| Crystal | Symmetry | System | measured | Functional | Remark | Result |
|---|---|---|---|---|---|---|
| TiTaO₄ | P4̄m2 | at a pressure of 4 GPa | - | r²SCAN | - | density of states within about 0.2 eV of the Fermi level 0.413 states/eV per atom; spin polarisation near the Fermi level 79.19 %; largest spin moment on one atom 0.613 μB |
| MoSe₂ | - | two-dimensional crystal, under an in-plane biaxial strain of -2% | - | Stillinger-Weber (force field) | without LO-TO splitting | highest zone-center phonon 402 cm⁻¹ |
| In2GaP3 | I-4m2 | -2% biaxial strain in the (001) plane | - | GGA-PBEsol | - | volume 23.1 Å³ per atom |
| Hf₃GeO₈ | C2/m | - | - | PBE+rVV10L | - | hole mass (harmonic mean over directions) 1.986 m_e |
| YGa₃Al₄N₈ | Cm | - | - | MACE-MPA-0 (machine-learned potential) | - | bulk modulus 162 GPa |
| ordered In₀.₅Ga₀.₂₅Al₀.₂₅Sb | Pm | - | - | PET-OMAD-S (machine-learned potential) | - | volume 31.6 Å³ per atom |
| Rb₂Sn₂O₃ | R3̄m | biaxially strained by +1% in the (0001) plane, cell otherwise fixed | - | SevenNet-0 (machine-learned potential) | - | energy relative to the unstrained cell 1.156 meV/atom; mean in-plane stress, positive in tension 0.738 GPa |
| AgCu₃Ni₂Sn₂ | R3m | at a pressure of 5 GPa | - | GGA-PBE | - | change in volume -3.699 % |
| Ti2MoC2Si | P63mc | - | - | PET-MAD-S 1.6 (machine-learned potential) | without LO-TO splitting | highest zone-center phonon 634 cm⁻¹ |
| TiPt2CoSi4 | Pm | - | - | MACE-MPA-0 (machine-learned potential) | - | lowest optical phonon at the zone centre (negative if imaginary) 75.32 cm⁻¹ |
| MnFe₂Ge | Fm3̄m | - | MnFe2Ge (hexagonal DO19, P63/mmc): saturation moment per atom 1.255 μB (5 K, vibrating sample magnetometry) | r²SCAN | - | magnetic moment 1.40 μB per atom |
| gamma′-Fe4C | Pm-3m | - | - | GGA-PBEsol | - | magnetic moment 1.59 μB per atom |
| AlF3 | Pm-3m | - | AlF3 (R-3c): bulk modulus 53.06 GPa (powder, 295 K, diamond-anvil X-ray diffraction) | GGA-PBEsol | - | bulk modulus 130 GPa |
| Sn₂TiTaO₆ | Pmm2 | +2% isotropic strain within the (001) plane | - | optB88-vdW | - | volume 13.5 Å³ per atom |
| PbSi₅C₃Ge₃ | P3m1 | - | - | GGA-PBE | - | volume 17.3 Å³ per atom |
| MgAgInSn | F4̄3m | - | - | PET-OMAD-S (machine-learned potential) | - | elastic constant C11 44.40 GPa; elastic constant C12 62.09 GPa; elastic constant C44 7.50 GPa |